DFT (r2SCAN) run on La2SeF4 (R-3m) finished: atomic volume = 17 Å³/atom
DFT (r2SCAN) run on Li3Mn3VS8 (R-3m) finished: atomic volume = 17 Å³/atom
DFT (r2SCAN) run on Sc2Cu3Al (P63/mmc) finished: atomic volume = 15 Å³/atom
DFT (r2SCAN) run on Cd6TiO8 (Fm-3m) finished: atomic volume = 13 Å³/atom
DFT (r2SCAN) run on CaPdAl (Pbcm) finished: atomic volume = 21 Å³/atom
r²SCAN+U run on NiScAlO4 (Imma) finished: atomic volume = 10 Å³/atom
DFT (r2SCAN) run on Hf2CrZn (P4/mmm) finished: atomic volume = 18 Å³/atom
r²SCAN+U run on RbTl2UI6 (R3) finished: atomic volume = 51 Å³/atom
DFT (r2SCAN) run on HfTa4Fe5 (P4/mmm) finished: atomic volume = 15 Å³/atom
DFT (r2SCAN) run on Mg6Rh5Zn (Immm) finished: atomic volume = 15 Å³/atom
DFT (r2SCAN) run on Y2NiPt3In2 (P3m1) finished: atomic volume = 20 Å³/atom
r²SCAN+rVV10 run on RbBaInBr6 (P-31c) finished: atomic volume = 39 Å³/atom
DFT (r2SCAN) run on MnFeRuGe (F-43m) finished: atomic volume = 13 Å³/atom
DFT (r2SCAN) run on Ca2Sn3 (P4/mbm) finished: atomic volume = 29 Å³/atom
DFT (r2SCAN) run on Y3Cr8Al28 (C2/m) finished: atomic volume = 16 Å³/atom
r²SCAN+rVV10 run on Ba8AgAu3 (R-3m) finished: atomic volume = 48 Å³/atom
r²SCAN+U run on K2TaWO6 (Fm-3m) finished: atomic volume = 12 Å³/atom
DFT (r2SCAN) run on LiCe2HO3 (Immm) finished: atomic volume = 12 Å³/atom
r²SCAN+rVV10 run on CsI4 (P21/c) finished: atomic volume = 46 Å³/atom
DFT (r2SCAN) run on La3Sn4Bi (I4/mcm) finished: atomic volume = 30 Å³/atom
r²SCAN+U run on K2NiPd3F12 (P1) finished: atomic volume = 17 Å³/atom
r²SCAN+rVV10 run on C10H6N2S2 (C2/c) finished: atomic volume = 11 Å³/atom [observed: volume = 11.16 Å³/atom (150 K, diffraction)]
r²SCAN+rVV10 run on KLiIn2Br8 (I-4m2) finished: atomic volume = 36 Å³/atom
DFT (r2SCAN) run on Pd8Sn (I4/mmm) finished: atomic volume = 15 Å³/atom